DFT results

r2SCAN+D3(BJ) gives fluorite CdF2 [Fm-3m] a lowest zone-centre optic mode frequency (negative when imaginary) of 237.3 1/cm, a lattice thermal conductivity (κxx + κyy + κzz)/3 at 300 K of 5.516 W/mK and an isotopically pure lattice thermal conductivity κ_pure at 300 K, averaged over x, y and z of 5.538 W/mK. In the lab, CdF2 (Fm-3m) shows a thermal conductivity of 4.4 W/(m K) (300 K, steady-state longitudinal heat flow).